Computed values

In3PO4 (space group P63) by r2SCAN (remark: signs depend on the cell's orientation) → electrons' part of the Pockels coefficient (r51) 0.27 pm/V, electrons' part of the Pockels coefficient (r33) 1.88 pm/V, electrons' part of the Pockels coefficient (r13) 0.38 pm/V, electrons' part of the Pockels coefficient (r41) 0.00 pm/V
ordered MnGa0.5Al0.5 (space group Pmmm) by r2SCAN → rms displacement along one axis at 0 K (Mn) 0.042 Å, rms displacement along one axis at 0 K (Ga) 0.040 Å, rms displacement along one axis at 0 K (Al) 0.049 Å
KNdS2 (space group R-3m), T/K = 300 by r2SCAN+rVV10 → median free path (heat carriers) 22 nm, median speed (heat carriers) 2.3 km/s, median lifetime (heat carriers) 9.5 ps
SrWON2 (space group Pca21) by r2SCAN → elastic constant (C11) 289 GPa, elastic constant (C12) 68.8 GPa, elastic constant (C13) 94.2 GPa, elastic constant (C22) 321 GPa, elastic constant (C23) 95.2 GPa, elastic constant (C33) 120 GPa
WO3 (space group Pbcn), hole-type charge carriers by r2SCAN + SOC → Seebeck coefficient at 600 K (doping 1e+18 per cm³) 839 μV/K, Seebeck coefficient at 600 K (doping 1e+19 per cm³) 641 μV/K, Seebeck coefficient at 600 K (doping 1e+20 per cm³) 443 μV/K, Seebeck coefficient at 600 K (doping 1e+21 per cm³) 247 μV/K
C16H16CdN6O8 (space group P-1), electron transport by HSE06 + SOC (remark: The electrons are so heavy that they may hop rather than move in bands, which the calculation assumes) → Seebeck coefficient at 300 K (doping 1e+18 per cm³) -727 μV/K, Seebeck coefficient at 300 K (doping 1e+19 per cm³) -529 μV/K, Seebeck coefficient at 300 K (doping 1e+20 per cm³) -330 μV/K, Seebeck coefficient at 300 K (doping 1e+21 per cm³) -122 μV/K
BiInO3 (space group R3c) by r2SCAN (remark: signs depend on the cell's orientation) → piezoelectric strain coefficient (d15) 139 pC/N, piezoelectric strain coefficient (d22) 68.4 pC/N, piezoelectric strain coefficient (d31) 8.1 pC/N, piezoelectric strain coefficient (d33) 11.8 pC/N
orthorhombic LaTaO4 by HSE06 → electronic permittivity 4.37, refractive index 2.09, birefringence 0.053, reflectance below the gap 0.124, electronic polarisability 10.4 Å³ per formula unit; vs experiment: LaTaO4 (monoclinic P21/c): electronic permittivity = 4.63 (ceramic, 300 K, infrared reflectivity fit)
GaGeS (space group R-3m), hole-type charge carriers by HSE06 + SOC → Seebeck coefficient at 300 K (doping 1e+18 per cm³) 398 μV/K, Seebeck coefficient at 300 K (doping 1e+19 per cm³) 203 μV/K, Seebeck coefficient at 300 K (doping 1e+20 per cm³) 53 μV/K
pyrochlore Sm2Tc2O7 by r2SCAN (remark: without LO-TO splitting) → top optical phonon 724 cm-1
V5Te4 (space group C2/m), T/K = 600 by r2SCAN → median speed (heat carriers along the worst direction) 1.5 km/s, median lifetime (heat carriers along the worst direction) 14 ps
suolunite (Ca2Si2O5(OH)2·H2O) (space group Fdd2) by r2SCAN → rms displacement along one axis at 298 K (Ca) 0.086 Å, rms displacement along one axis at 298 K (H) 0.150 Å, rms displacement along one axis at 298 K (Si) 0.074 Å, rms displacement along one axis at 298 K (O) 0.101 Å